r2SCAN meta-GGA run on NaCs₂AsBr₅Cl (I4mm) finished: CBM effective mass = 0.45 m_e
vdW-DF3-opt1 run on Li2ClI (I-42d), +3% biaxial strain in the (001) plane finished: E(ε) − E(0) = 1.998 meV per atom, average in-plane stress (tensile positive) = 0.410 GPa
N12 run on AuK₂Br₃Cl (Amm2) finished: formation enthalpy = -1.06 eV per atom
r2SCAN meta-GGA run on orthorhombic PbCsBr₃, under uniaxial strain of +1.6% in the [001] direction, other dimensions fixed finished: mean nearest-neighbour distance = 3.123 Å, shortest Br–X distance (X in the first shell) = 2.872 Å, longest Br–X distance (X = first-shell neighbor) = 3.256 Å
r2SCAN meta-GGA run on NbTaSnO₆ (Cm), +0.5% equibiaxial strain in (001) finished: E(ε) − E(0) = 0.401 meV per atom, average in-plane stress (tensile positive) = 0.879 GPa
HSE06 hybrid DFT run on Mg₂KBO₃Br₂ (R32) finished: average volume per atom = 23.4 Å³/atom
DFT (PBEsol) run on AlZnMgCuTe₄ (I4̄) finished: hole conductivity effective mass (directional harmonic mean) = 0.312 m_e, G_VRH = 19.85 GPa, E_VRH = 52.49 GPa, highest Γ-point phonon frequency of the simulation cell = 298.6 cm^-1, energy relative to the composition-weighted average of CuZn₂AlTe₄ and CuMg₂AlTe₄ in their I4̄2m forms = 2.865 meV per atom, Hill-averaged Poisson ratio = 0.322
DFT (PBEsol) run on LuH₂Se₂Cl (P2₁/m) finished: formation enthalpy = -0.98 eV per atom
optB88-vdW run on Rh₁₀ScZr (C2/m), uniaxial strain ε = -2.25% along [100] finished: calculated electronic band gap = 0.00 eV
HSE06 hybrid DFT run on Al₃Co (P4/mmm), cell parameters taken from TiAl₃ finished: calculated electronic band gap = 0.00 eV
MACE-MPA-0 (machine-learned potential) run on AgBaO₂ (Cmmm) finished: G_VRH = 26.43 GPa, E_VRH = 69.86 GPa, Hill-averaged Poisson ratio = 0.322, aggregate compressional wave velocity V_P = 4.021 km/s, aggregate shear-wave velocity V_S = 2.062 km/s, elastic-constant Debye temperature T_D = 259.9 K
rVV10 run on AlGaTe₂ (P6̄m2) finished: elastic constant C33 = 32.23 GPa, elastic constant C44 = 8.85 GPa, Hill-averaged Poisson ratio = 0.259
DFT-LDA run on Al₄Cu₂Rh (Cmmm) finished: calculated electronic band gap = 0.00 eV
SCAN+rVV10 run on Nowotny–Juza ZnLiAs, uniaxial strain ε = -2% along [110] finished: average volume per atom = 16.7 Å³/atom
DD-RSH-CAM run on La₄Ba₂SO₇ (R3m), +4.5% (0001) biaxial strain, out-of-plane dimension fixed finished: calculated electronic band gap = 5.48 eV
DFT (PBEsol) run on Pd₃Na₂ (Immm) finished: average volume per atom = 20.1 Å³/atom
r2SCAN meta-GGA run on tetragonal scheelite VBiO₄, +1% equibiaxial strain in (001) finished: static dielectric constant κ = 93.3; vs observed: unstrained VBiO4 (C2/c): static permittivity = 68 (polycrystal, microwave measurement at 5 GHz)
DFT (PBEsol) run on Ti2SiGe3 (Amm2), on the lattice of Mo2SiGe3 finished: λ_e-ph = 0.654, electron mean free path λ (300 K) = 3.613 nm
DFT (PBEsol) run on NiMoGe (Pnma) finished: bulk elastic modulus = 226 GPa
DFT (PBEsol) run on Rb3K3TeS2Se3 (R3) finished: hole conductivity effective mass (directional harmonic mean) = 1.936 m_e, G_VRH = 7.00 GPa, E_VRH = 18.35 GPa, highest Γ-point phonon frequency of the simulation cell = 357.4 cm^-1, energy relative to the composition-weighted average of RbKTeSe and RbKSSe in their P3m1 forms = 6.710 meV per atom, Hill-averaged Poisson ratio = 0.311
r2SCAN meta-GGA run on Ge₂Sn₅Si (Cmm2), -3% equibiaxial strain in (001) finished: average volume per atom = 30.6 Å³/atom
SevenNet-0 (machine-learned potential) run on RhNa₂O₂F (P3̄m1) finished: bulk elastic modulus = 91 GPa
r2SCAN meta-GGA run on MgHg3RhNi (C2/m), at 8 GPa finished: average volume per atom = 18.6 Å³/atom
EV93 run on PdP₂ (C2/c), cell parameters taken from PdAs₂ finished: calculated minimum direct energy gap = 0.764 eV